Computed values

Formula, Space group, System, observed, Method, Remark, Result
wolframite-type MgMoO4, P2/c, "Ta substituting for Mo, 1 in 4", -, PBEsol, -, substitutional energy -0.65 eV
TiSi₄TaC₆, "P3m1, trigonal", "V_C⁰ (site 6 of 6), 48 atoms per supercell", -, PBEsol, -, average DOS within approximately ±0.4 eV of the Fermi level 0.183 states/eV per atom
MgCdS2, P-4m2, "(100) surface, 14.2 Å film", -, r2SCAN, -, calculated minimum direct band gap 2.571 eV
In2Sb2SeS, Pm, -, -, HSE06+D3, -, calculated band gap 1.49 eV
RbH, Pm-3m, "neutral Rb vacancy, 32-atom cell", "undoped RbH (Fm-3m): optical gap = 4.91 eV (at an unstated temperature, by optical transmission)", HSE06, -, calculated widest gap in the density of states around EF 3.277 eV; calculated energy gap between occupied and unoccupied states 0.000 eV
RhBr₃, "C2/m, monoclinic", "isolated sheet, 4L", -, HISS, doubtful, harmonic mean of the directional hole effective masses 2.211 mₑ
Cs₂As₃, "Fmmm, orthorhombic", -, -, HSE06, -, calculated widest gap in the density of states around EF 0.955 eV; calculated energy gap between occupied and unoccupied states 0.955 eV
RuAsP, "P2/m, monoclinic", "As_Ru⁰ (next to 2 As and 4 P), 24-site supercell, all Δμ = 0 relative to the elemental phases", -, MACE-MPA-0+D3(BJ) (machine-learned potential), -, formation enthalpy 2.82 eV
SnP₂O₆F₂, "P3̄, trigonal", -, -, rev-vdW-DF2, -, volume per atom 13.5 Å³ per atom
In3Al4P2As5, Cm, -, -, r2SCAN+D3(BJ)-ATM, -, conduction-band effective mass 0.12 mₑ
CuO, Fm-3m, -, -, SevenNet-l3i5 (machine-learned potential), -, compression modulus 172 GPa
TiNbAl₂, "P4/mmm, tetragonal", "V_Nb⁰, 32-site supercell, all Δμ = 0 relative to the elemental phases", -, MS0, doubtful: it includes the strain energy of another functional's geometry, formation enthalpy 1.71 eV
VPdS2, P-6m2, "neutral Pd vacancy, 36-atom cell, from the pure elements", -, rev-vdW-DF2, doubtful: it includes the strain energy of another functional's geometry, formation enthalpy 1.00 eV
Nb₅Se₄, "I4/m, tetragonal", "Bi_Nb (7-fold site), 1 out of 15", -, HSE06, -, substitutional energy 4.07 eV
Rb₂MgZnF₆, "P4/mmm, tetragonal", "Mgᵢ⁰, 30-site supercell, all Δμ = 0 relative to the elemental phases", -, SOGGA, doubtful: it includes the strain energy of another functional's geometry, formation enthalpy 1.48 eV
TiNbRu₃Al, "Amm2, orthorhombic", -, -, PET-MAD-S 1.6 (machine-learned potential), -, lowest zone-centre optic mode frequency (negative when imaginary) 124.7 cm-1
Mg2VRh5B2, P4/mbm, "Fe substituting for V, 1 in 4", -, r2SCAN+rVV10, -, substitutional energy 0.26 eV
GeSi₇, "R3̄m, rhombohedral", "Sb_Si (next to 6 Si), 1 out of 28", -, N12-SX, -, average DOS within approximately ±0.4 eV of the Fermi level 0.367 states/eV per atom
CoPt, "P4/nmm, tetragonal", -, CoPt (P4/mmm): saturation moment per atom = 1.2 μB (magnetization), HLE17, -, net magnetic moment μ 1.10 μB per atom
GeBi4Te7, P-3m1, "S substituting for Te (site 2 of 4), 1 in 21", -, r2SCAN+rVV10, -, substitutional energy -0.14 eV
SrRhCoSi2, I-4m2, -, -, PET-OMat-S (machine-learned potential), -, compression modulus 76 GPa
Ga6P2As3Sb, Pmm2, "neutral P interstitial, 24-atom cell", -, r2SCAN, -, calculated energy gap between occupied and unoccupied states 0.000 eV
CuC4N2H4Cl2, -, sheet, -, WC, -, VBM depth below vacuum 5.42 eV
Ti₅VC₃N₃, "Pm, monoclinic", "Cl_N (next to 5 Ti and 1 V), 1 out of 6", -, PBEsol, -, average DOS within approximately ±0.4 eV of the Fermi level 0.361 states/eV per atom